DFT results

Calculations on Th₁₆Au₁₅In₁₆ (space group I4̄3m, #217) with r²SCAN yield a ΔHf of -0.7 eV per atom.
Calculations on Sr₂Ru₃O₁₀ (space group P1, #1) with r²SCAN (remark: the magnetic order is undecided) yield a largest local moment of 1.41 Bohr magnetons, a μ_0M_s of 0.10 T and an energetic preference for ferromagnetism over the lowest-lying alternative ordering of -119.4 meV per magnetic atom.
Calculations on BaP10 (space group Cmc21) with r²SCAN yield a V/N of 23 Å³ per atom.
Calculations on Nb₃Mo₁₈Tc₄S₄₇ (space group P3, #143) with r2SCAN+rVV10 (remark: the magnetic order is undecided) yield a largest local moment of 2.74 Bohr magnetons, a μ_0M_s of 0.03 T and an energetic preference for ferromagnetism over the lowest-lying alternative ordering of 0.0 meV per magnetic atom.
Calculations on the La₄LuON₄ (001) surface (space group C2/m, #12) with r2SCAN+rVV10 yield a surface energy of 1.1 J m⁻².
Calculations on the BaSr₃HfSnO₇S (010) surface (space group C2/m, #12) with r²SCAN yield a surface energy of 1.1 J m⁻².
Calculations on LiSr4B3N6 (space group Im-3m) with an estimate of Ce³⁺'s light (PBEsol ΔSCF and a learned potential's force constants) yield an estimated Stokes shift of the Ce³⁺ emission of 0.26 eV and an estimated FWHM of each of the two Ce³⁺ emission bands at room temperature of 214 meV.
Calculations on CoGa₂ (space group Fddd, #70) with r2SCAN+rVV10 yield a largest local moment of 1.10 Bohr magnetons, a μ_0M_s of 0.30 T, a modulus of the electron spin polarization P(EF) of 77 % and an energetic preference for ferromagnetism over the lowest-lying alternative ordering of 33 meV per magnetic atom.
With r²SCAN, we obtain for La2CrRuO6 (space group P21/c) a computed direct band gap of 0.48 eV.
With r2SCAN+U, we obtain for Eu₂Mo₃O₁₂ (europium(III) molybdate) (space group Pba2, #32) a ΔHf of -2.4 eV per atom.
Calculations on Pb2LuTaO6 (space group Pnma) with HSE06 yield a computed direct band gap of 3.95 eV and a computed band-gap energy (incl. SOC) of 3.50 eV.
Calculations on SnNbS₂ (space group R3̄m, #166) with r2SCAN+rVV10 yield a ΔHf of -0.9 eV per atom.
Calculations on Mn₂Ni₃Sb₄ (space group P4₂/m, #84) with r²SCAN yield a ρ_calc of 7.31 g/cm3, an energy relative to competing phases of 169 meV per atom, a cohesive energy (E_coh) of 3.55 eV per atom and a DOS(EF) of 0.48 per eV per atom.
With r²SCAN, we obtain for B2AsP (space group P3m1) a ρ_calc of 4.18 g/cm3, an energy relative to competing phases of 49 meV per atom and a cohesive energy (E_coh) of 4.92 eV per atom.
Calculations on the ZrIrHg (001) surface (space group Cmcm, #63) with LDA yield a work function Φ of 4.8 eV.
Calculations on tetragonal perovskite TiSnO3 (space group P4mm) with HSE06 yield a computed direct band gap of 3.32 eV.
Calculations on La₂Sc₃O₇ (space group C2/m, #12) with r²SCAN yield a ρ_calc of 5.62 g/cm3, a cohesive energy (E_coh) of 6.99 eV per atom and a DOS(EF) of 0.114 per eV per atom.
Calculations on Mg₃Zn₇F₂₀ (space group P2/m, #10) with r²SCAN yield a ΔHf of -3.0 eV per atom.
With r²SCAN, we obtain for YNb₃O₆ (space group P6₃/mcm, #193) a Wulff-averaged surface energy of 1.88 J m⁻², an area fraction of the dominant facet family in the Wulff shape of 33 %, a degree of flatness of the equilibrium particle shape of 1.04, an elongation ratio of the Wulff shape of 1, a sphericity of the equilibrium crystal shape of 0.96 and an E_f of a 5 nm nanoparticle of -2.805 eV per atom.
With r2SCAN+rVV10, we obtain for Ti2SiC (space group P63/mmc) a ΔHf of -0.9 eV per atom.
Calculations on Ga₂₇AsN₂₆ (space group F4̄3m, #216) with r²SCAN yield a V/N of 12 Å³ per atom.
With r²SCAN, we obtain for Mg2InIrTeO8 (space group C2) a ρ_calc of 6.50 g/cm3, an energy relative to competing phases of 116 meV per atom and a cohesive energy (E_coh) of 4.65 eV per atom.
Calculations on CsBaPtAu (space group Pmmn) with r²SCAN yield a computed energy gap of 0.2 eV.
Calculations on Ag₁₆Cd₇TcSi₈Te₈Se₂₄ (space group Cm, #8) with r²SCAN yield a ρ_calc of 5.53 g/cm3, an energy relative to competing phases of 86 meV per atom and a cohesive energy (E_coh) of 3.08 eV per atom.
Calculations on V3Al3B12H (space group P-62m) (no spin) with r²SCAN yield a computed energy gap of 0.0 eV.
With r2SCAN+rVV10, we obtain for HfZrGe2SbTe (space group P4/nmm) a G of 69 GPa and a Young's modulus of elasticity of 170 GPa.
With PBEsol, we obtain for the Tl₂TiF₆ (101̄1) surface (space group P3̄m1, #164) a surface energy of 0.1 J m⁻².
With r²SCAN, we obtain for the Sc₂Pt₅Al (100) surface (space group Pbam, #55) a work function Φ of 4.0 eV.
With r²SCAN, we obtain for CoPt2O (space group C2/m) a ρ_calc of 14.70 g/cm3, an energy relative to competing phases of 293 meV per atom, a cohesive energy (E_coh) of 5.08 eV per atom and a DOS(EF) of 0.44 per eV per atom.
With r2SCAN+U, we obtain for K2Ni2Si2O7 (space group P-31m) (metal: K) a reduction potential vs. K of 1.74 V, a theoretical K capacity of the first reduction plateau of 147 mAh/g, an oxidation potential vs. K metal of 3.16 V and a theoretical K capacity of the first oxidation plateau of 48 mAh/g.
Calculations on Na2Li9Ti19WB48 (space group P6mm) with r²SCAN yield a V/N of 10 Å³ per atom.
With r²SCAN, we obtain for Ba₃NTe (space group Cmcm, #63) a bulk modulus B of 23 GPa.